Calculated properties

Compound  Symmetry  Case  Theory  Remark  Result  expt.
CuSnF8 (copper tin fluoride)  C2/m  -  optB86b-vdW  the magnetic order is undecided  largest atom-resolved magnetic moment 0.50 μB; saturation magnetization 0.09 T; energy gain of the FM state over the most stable alternative spin configuration 0.0 meV per magnetic atom  -
AgCo3CrSe5 (silver cobalt chromium selenide)  P3m1  -  r²SCAN  -  net spin moment 0.0 μ_B/atom  -
VMoF6 (vanadium molybdenum fluoride)  R-3  -  r²SCAN+U  -  volumetric mass density 4.10 g/cm^3; E_hull (compound itself excluded from the hull) -4 meV/atom  -
Na2HgO2  I4/mmm  -  an optimally tuned hybrid (PBE-based)  -  tuned short-range exact-exchange admixture 24.3 %; ⟨r²⟩ − ⟨r⟩² of the Wannier function used for tuning 0.99 Å²  -
Ca3AlSb3 (calcium aluminum antimonide)  Pnma  -  HSE  -  calculated minimum direct energy gap 0.97 eV  -
LiTaWO6 (lithium tantalum tungsten oxide)  P-421m  -  r²SCAN  -  net spin moment 0.0 μ_B/atom  -
Pd  Fm-3m  no spin  GGA-PBE  -  ΔHf 0.0 eV/atom  -
C2Cr2MoN  R-3m  -  GGA-PBE  -  shear modulus of elasticity 228 GPa; E-modulus 558 GPa  -
Ca2YNbO6  P21/c  -  r²SCANh  -  ΔHf -3.4 eV/atom  -
CsCu2Br3 (cesium copper bromide)  Cmcm  -  r²SCAN+rVV10  -  V/N 29 A^3/atom  volume = 29.52 Å³/atom (diffraction)
Ce3Y4O12  R3  -  r²SCAN  -  ΔHf -3.8 eV/atom  -
HN2P  P212121  -  r²SCAN, of the electrons alone, at long wavelengths  -  refractive index 1.879; birefringence Δn 0.109  -